Calculated properties

In experiments on SnS (Pnma), the shear modulus is 23.11 GPa (polycrystal, 97% dense, ultrasonic speeds), the Young's modulus is 39.6 GPa (ultrasonic pulse echo) and the Poisson's ratio is 0.251 (polycrystal, 97% dense, ultrasonic longitudinal and transverse speeds). With GGA-PBE, we obtain for rock-salt SnS (Fm-3m) a G_VRH of 30.56 GPa, an E_VRH of 77.03 GPa, a single-crystal elastic constant C11 of 129.6 GPa, a single-crystal elastic constant C12 of 15.59 GPa, a single-crystal elastic constant C44 of 19.59 GPa and a Poisson's ratio νH in the Hill approximation of 0.260.
With LDA, we obtain for Fe4Co5Pt (Cmmm) (-0.5% uniaxial strain along [001]) a D(E) averaged from about 0.2 eV below to about 0.2 eV above EF of 1.052 states/eV per atom, a spin polarisation near the Fermi level of -62.55 % and a maximum site-projected spin moment of 2.612 Bohr magnetons.